Calculated properties

Q: What does mBEEF give for cubic Mn2CoGe (space group F-43m) (remark: doubtful: the run may have ended in a false, metastable or unconverged electronic or spin state)?
A: The net spin moment is 2.2 μB per atom.
In experiments on Mn2CoGe (F-43m), the saturation moment per atom is 0.7475 μB (polycrystal, 5 K, SQUID).

Task: estimate the r2SCAN meta-GGA result for monoclinic Rh6Pt (space group C2/m) (uniaxial strain ∥ [010]: +1.6%).
Answer: atomic volume 14 Å^3/atom